First-principles data

Na3B5O9 (P1) was studied in r2SCAN, where its mean atomic volume equals 10 Å³/atom.

CsAsF6 (R-3) was studied in HSE06, where its mean atomic volume equals 19 Å³/atom.

Within PBE, SrPt2Cd (Cmcm) is found to have a mean atomic volume of 22 Å³/atom.

Within r2SCAN, Ba3Al4Si2 (Cmcm) (no spin) is found to have a mean atomic volume of 29 Å³/atom.

Within PBE, hexagonal NbMoN2 (P63/mmc) is found to have a mean atomic volume of 11 Å³/atom.

rhombohedral LuInIr2S6 (R3) was studied in r2SCAN, where its mean atomic volume equals 20 Å³/atom.

Within r2SCAN, Ni4H (Pm-3m) is found to have a mean atomic volume of 9 Å³/atom.

Within r2SCAN, Cu2ZnSiS4 (Pc) is found to have a mean atomic volume of 18 Å³/atom. When Cu2ZnSiS4 (Pmn21) is measured, the volume is 18.26 Å³/atom (296 K, diffraction).

Within PBE, Th3Pd3Sb4 (I-43d) is found to have a mean atomic volume of 24 Å³/atom.

tetragonal CuTiBr6 (P-421m) was studied in r²SCAN+rVV10, where its mean atomic volume equals 31 Å³/atom.

cubic GdPt (Fm-3m) was studied in PBE, where its mean atomic volume equals 25 Å³/atom. As measured, GdPt (Pnma) has a volume of 22.25 Å³/atom (diffraction).

Within r2SCAN, tetragonal Rh3Pt (I4/mmm) is found to have a mean atomic volume of 14 Å³/atom.

C14 ScOs2 was studied in r2SCAN, where its mean atomic volume equals 17 Å³/atom.

rhombohedral TlAgPbTe2 (R-3m) was studied in r²SCAN+rVV10, where its mean atomic volume equals 31 Å³/atom.

orthorhombic BaAg2SnS4 (I222) was studied in HSEsol, where its mean atomic volume equals 24 Å³/atom. Experimentally, it has a volume of 24.78 Å³/atom (diffraction).

hexagonal GdThGe4 (P6/mmm) was studied in r2SCAN, where its mean atomic volume equals 22 Å³/atom.

Within r²SCAN+U, AgMoF8 (P21) is found to have a mean atomic volume of 18 Å³/atom.

rhombohedral ScZr3Cl4 (R-3m) was studied in r²SCAN+D4, where its mean atomic volume equals 23 Å³/atom.

Within r2SCAN, trigonal Gd2HgO4 (P-3m1) is found to have a mean atomic volume of 17 Å³/atom.

Within r2SCAN, monoclinic NaMg(CN2)(N3) (P21/m) is found to have a mean atomic volume of 12 Å³/atom.

Within r²SCAN+U, tetragonal Cs5Co2F12 (P4/m) is found to have a mean atomic volume of 20 Å³/atom.

rhombohedral Cs5GdO4 (R3) was studied in PBE, where its mean atomic volume equals 31 Å³/atom.

rhombohedral Cs3AgC4 (R-3m) was studied in r2SCAN, where its mean atomic volume equals 32 Å³/atom.

Within r2SCAN, FeRh2Se4 (C2/m) is found to have a mean atomic volume of 19 Å³/atom.

PbZrF8 (P-1) was studied in r²SCAN+rVV10, where its mean atomic volume equals 12 Å³/atom.

Within r2SCAN, tetragonal BaCo2P2 (I4/mmm) is found to have a mean atomic volume of 18 Å³/atom.

CsCrF4 (P-62m) was studied in PBE, where its mean atomic volume equals 18 Å³/atom. Experimentally, it has a volume of 17.28 Å³/atom (293 K, diffraction).

Within r2SCAN, tetragonal Rb3YF6 (I4/m) is found to have a mean atomic volume of 21 Å³/atom. Experimentally, Rb3YF6 (I4/mmm) has a volume of 20.16 Å³/atom (diffraction).

orthorhombic Y3Pt4In4 (Immm) was studied in PBE, where its mean atomic volume equals 22 Å³/atom.

Cs2V2HF5 (Ama2) was studied in r²SCAN+U, where its mean atomic volume equals 17 Å³/atom.

Within PBE, rhombohedral PdBi (R-3m) is found to have a mean atomic volume of 25 Å³/atom. In the lab, PdBi (P63/mmc) shows a volume of 22.04 Å³/atom (diffraction).

RbNb2O4 (Pmm2) was studied in r2SCAN, where its mean atomic volume equals 15 Å³/atom.